ordered Rb₀.₈K₀.₂H (space group R3̄m, No. 166), on the lattice of Cs4KH5 / DFT (LDA) / theoretical smallest direct gap: 2.630 eV
InS (space group Pnnm, No. 58), -4.5% biaxial strain in the (010) plane / DFT-HSE06 (remark: doubtful: the result may owe much to the strain of another method's geometry) / theoretical smallest direct gap: 2.262 eV [experimental value: unstrained InS (orthorhombic, Pnnm): smallest direct gap 2.58 eV (single crystal, 10 K, optical absorption)]